Calculated properties

1. Sn2FeH6 in Fm-3m: revPBE volume 10.7 Å3/atom
2. CuAu-ordered Ga2AsP in P-4m2: rSCAN volume 21.7 Å3/atom
3. orthorhombic NiGe in Pnma, +2% biaxial strain in the (001) plane: SevenNet-0 (machine-learned potential) volume 13.7 Å3/atom [lab value: unstrained NiGe (Pnma): volume 13.40 Å³/atom (diffraction)]
4. orthorhombic Mn3Ru3In2C2 (manganese ruthenium indium carbide) in Pmmm, #47: MACE-MPA-0 (machine-learned potential) (remark: not the ground state) volume 13.3 Å3/atom
5. monoclinic GaAlNAs in Pm, #6: PBEsol volume 16.0 Å3/atom
6. MgZnSe2 in P3m1: PET-OMat-S+D3(BJ) (machine-learned potential) volume 24.3 Å3/atom
7. orthorhombic NaSrMnO3 (sodium strontium manganese oxide) in Cmce, #64: PBE+U volume 15.7 Å3/atom
8. tetragonal Ba2SnPbO6 (barium tin lead oxide) in P4/mmm, #123: PBE volume 15.6 Å3/atom
9. rhombohedral zinc metastannate in R3c, #161, [0001] axis strained uniaxially by +1.5%: PET-OMAD-S (machine-learned potential) volume 11.4 Å3/atom
10. orthorhombic CsScHf2O6 (cesium scandium hafnium oxide) in Amm2, #38: PBE volume 14.5 Å3/atom
11. cubic Ni-Ag-Sn compound Ni2AgSn in Fm-3m, #225: MACE-MPA-0 (machine-learned potential) volume 14.7 Å3/atom
12. Ga3PO7 in R3m, +1% biaxial strain in the (0001) plane: GFN1-xTB (tight binding) volume 12.0 Å3/atom [lab value: unstrained Ga3PO7 (R3m): volume 11.06 Å³/atom (293 K, diffraction)]
13. orthorhombic PtAuGe2 (platinum gold germanide) in Pnnm, #58: SevenNet-l3i5 (machine-learned potential) volume 18.8 Å3/atom
14. cubic PbSrTi2O6 (lead strontium titanium oxide) in Fm-3m, #225, [001] axis strained uniaxially by +2%: PBEsol volume 12.1 Å3/atom
15. monoclinic Ga3AlN2AsP in Cm, #8, biaxially strained by +0.75% in the (010) plane: LDA volume 15.5 Å3/atom
16. tetragonal Sr2PbSnO6 (strontium lead tin oxide) in P4/mmm, #123: PW91 volume 15.2 Å3/atom